Computed values

Task: estimate the r2SCAN result for Hf<sub>3</sub>Zr<sub>3</sub>NbN<sub>8</sub> (R-3m, No. 166).
Answer: density of states N(E) averaged over approximately E<sub>F</sub> ± 0.4 eV 0.305 states/eV per atom

Q: What does optB88-vdW give for a neutral Bi-on-Ti antisite in Hf3TiBi4 (Pmmn) (32-atom cell)?
A: The density of states N(E) averaged over approximately E<sub>F</sub> ± 0.4 eV is 0.691 states/eV per atom.

Q: What does optPBE-vdW give for Ga substituting for Zn in Sr5Mg4Zn (P4/mmm) (1 in 4) (remark: doubtful: it includes the strain energy of another functional's geometry)?
A: The substitution energy E<sub>sub</sub> is -0.41 eV.

Q: What does r2SCAN give for Bi on the Sb site (Bi<sub>Sb</sub>) in Hf<sub>3</sub>Sb (P1, No. 1) (1 in 8)?
A: The density of states N(E) averaged over approximately E<sub>F</sub> ± 0.4 eV is 0.614 states/eV per atom.

Task: estimate the r2SCAN result for the (010) MnRhP surface (Pnma, No. 62) (5.4 Å film) (remark: doubtful).
Answer: WF 4.53 eV

Task: estimate the rev-vdW-DF2 result for LiH<sub>3</sub>O<sub>2</sub> (C2/m, No. 12).
Answer: formation energy from the elements -1.37 eV/atom
Measurements on LiH3O2 (C2/m) find a formation enthalpy of -188.77 kcal/mol, or -1.3643 eV/atom (single crystal, 298 K).

Task: estimate the HSEsol result for Ga on the Ge site (Ga<sub>Ge</sub>) (next to 5 Ni and 4 Pt) in PtNi<sub>3</sub>Ge<sub>2</sub> (P4mm, No. 99) (1 in 8).
Answer: density of states N(E) averaged over approximately E<sub>F</sub> ± 0.4 eV 0.142 states/eV per atom

Q: What does r2SCAN+rVV10 give for Ge on the Sb site (Ge<sub>Sb</sub>) in InSbO<sub>3</sub> (R3m, No. 160) (1 in 7)?
A: The substitution energy E<sub>sub</sub> is 1.24 eV.

Task: estimate the PBEsol result for the (010) NiIn<sub>2</sub> surface (Fddd, No. 70) (4.7 Å film).
Answer: specific surface energy 0.97 J m-2

Task: estimate the r2SCAN result for Sn substituting for Si (site 5 of 8) in GeSi4C2 (Cm) (1 in 24).
Answer: a-axis length 5.864 Å, b-axis lattice constant 3.386 Å, lattice constant c 20.62 Å, ⟨d⟩ from the doped site to its 4 NNs 2.452 Å and volume change per atom 1.287 %

Task: estimate the r2SCAN result for Mn on the Cu site (Mn<sub>Cu</sub>) in Ti<sub>4</sub>CuGaN<sub>2</sub> (P-6m2, No. 187) (1 in 4).
Answer: a-axis length 2.980 Å, lattice constant c 13.26 Å, ⟨d⟩ from the doped site to its 12 NNs 2.875 Å and volume change per atom 0.831 %

Task: estimate the r2SCAN result for the (100) surface of NaAgIn2Te4 (I-42m) (16.0 Å film).
Answer: specific surface energy 0.52 J m-2

Task: estimate the PBEsol result for Ge on the Ga site (Ge<sub>Ga</sub>) (site 2 of 2) in Ti<sub>4</sub>AuGa<sub>3</sub> (P4/mmm, No. 123) (1 in 12).
Answer: density of states N(E) averaged over approximately E<sub>F</sub> ± 0.4 eV 0.771 states/eV per atom

Q: What does r2SCAN give for the (10-10) Zr<sub>2</sub>RuGa<sub>3</sub> surface (P6<sub>3</sub>/mmc, No. 194) (4.5 Å film)?
A: The mean nearest-neighbour distance is 2.692 Å, the z<sub>max</sub> − z<sub>min</sub> of the slab's atomic positions is 3.196 Å and the minimum nearest-neighbour distance is 2.553 Å.

Task: estimate the LDA result for As on the Sn site (As<sub>Sn</sub>) in Sr<sub>2</sub>SnO<sub>4</sub> (P4<sub>2</sub>/ncm, No. 138) (1 in 4).
Answer: computed largest spacing between adjacent energy levels near the Fermi level 1.481 eV and computed electronic gap between occupied and empty levels 0.000 eV
Experimentally, undoped Sr2SnO4 (Cmce) has an optical gap of 4.6 eV (roughly, at an unstated temperature, by optical absorption).

Task: estimate the PET-OMat-S (machine-learned potential) result for SrMnNiGe<sub>2</sub> (I-4m2, No. 119).
Answer: formation energy from the elements -0.41 eV/atom